Computed values

We ran DFT (r2SCAN) on TiNiRh2 (space group P4/mmm) and found that its shear modulus G is 119 GPa and its Young's modulus is 305 GPa. When CeHf₃O₈ (space group P1, no. 1) is calculated with DFT (r2SCAN), the shear modulus G is 97 GPa and the Young's modulus is 251 GPa. Experiment gives Cd0.2Zn0.8Se (alloy, zincblende, F-43m) a band gap of 2.37 eV (film, 300 K, spectroscopic ellipsometry). We ran hybrid DFT (HSE06) on ordered Cd₀.₂Zn₀.₈Se (space group I4̄, no. 82) and found that its computed minimum direct energy gap is 2.18 eV and its computed energy gap including spin-orbit interaction is 2.04 eV. When Hf₃Ge₂(211) surface (space group P4/mbm, no. 127) is calculated with DFT (PBEsol), the surface energy σ is 1.96 J m⁻². When beta-NiZn (space group Pm3̄m, no. 221) (treated as non-magnetic) is calculated with DFT (r2SCAN), the net spin moment is 0.00 μB per atom. When CdTiO3 (phase not stated) is measured, the formation enthalpy is -1231.8 kJ/mol (298 K). When ferroelectric perovskite cadmium titanate (space group Pna2₁, no. 33) is calculated with r²SCAN+rVV10, the E_form is -2.59 eV atom⁻¹. We ran DFT (r2SCAN) on Zr₈Ga₄CN₃ (space group P3̄m1, no. 164) and found that its theoretical density is 6.76 g/cm^3, its decomposition energy ΔEd (compound minus competing phases) is 74 meV atom⁻¹, its E_coh per atom is 6.08 eV atom⁻¹ and its electronic density of states at the Fermi level N(EF) is 0.32 per eV per atom. We ran PBE0 on K₈Li₈Pb₇TaF₄₈ (space group C2, no. 5) and found that its computed energy gap is 2.23 eV.